Calculated properties

CaNi2Al [P4/mmm]; DFT-PBEsol; V/N 15.0 Å³ per atom
Sc2BiSbO8 [Cmmm]; DFT-PBEsol; formation energy from the elements -2.25 eV per atom
Fe2Ni9As [P4/mmm], at 7.5 GPa; DFT-PBEsol; unit-cell parameter a 3.470 angstrom; unit-cell parameter c 10.40 angstrom; crystal density 9.478 g/cm3; average nearest-neighbor distance 2.436 angstrom; smallest first-neighbour distance of nickel 2.432 angstrom; maximum first-shell bond length around nickel 2.483 angstrom
Re2IrNi3Ga2 [P-4m2]; DFT (r2SCAN); formation energy from the elements 0.03 eV per atom
LiNiO6I [P312]; TASK; CBM effective mass 2.62 m_0
YGe3 [I4/mmm], on the lattice of YSi3; HISS (remark: doubtful); electronic DOS in a window of about ±0.4 eV centered on the Fermi energy 0.304 states/eV per atom
Bi2SbSe4 [Imma]; optB86b-vdW; electronic DOS in a window of about ±0.4 eV centered on the Fermi energy 0.355 states/eV per atom
NiPtAgCuRu4 [Pmm2]; DFT (r2SCAN); formation energy from the elements 0.40 eV per atom
D1a MoNi4; PET-OMat-S (machine-learned potential); V/N 11.6 Å³ per atom; vs experiment: volume 11.66 Å³/atom (diffraction)
RuGaO3 [R-3], on the lattice of RuAlO3; DFT-PBEsol; electronic DOS in a window of about ±0.2 eV centered on the Fermi energy 0.403 states/eV per atom; spin polarisation of the electronic states near the Fermi level -82.63 %; largest on-site spin moment 0.868 μ_B
4H-ZnS [P63mc], started as P63mc; hybrid DFT (HSE06); calculated smallest valence-to-conduction band gap at the same k-point 3.424 eV; vs experiment: band gap 3.85 eV (4H)
InGaAl5P7 [R3m], +2% biaxial strain in the (0001) plane; hybrid DFT (HSE06); V/N 21.8 Å³ per atom
Mg2ScNbO6 [Fm-3m]; DFT-PBEsol; calculated smallest valence-to-conduction band gap at the same k-point 1.141 eV
CSe2 [P42/mnm]; HSE06+BSE; E_b (lowest direct exciton) 2.243 eV; spectral position of the lowest-energy bright exciton 2.601 eV
Fe6CoNi3 [P4mm]; MEAM (force field); V/N 11.5 Å³ per atom
MnFe5CoNi [Immm], +3% biaxial strain in the (001) plane; DFT-PBEsol (remark: doubtful); strain-induced change in total energy 14.02 meV per atom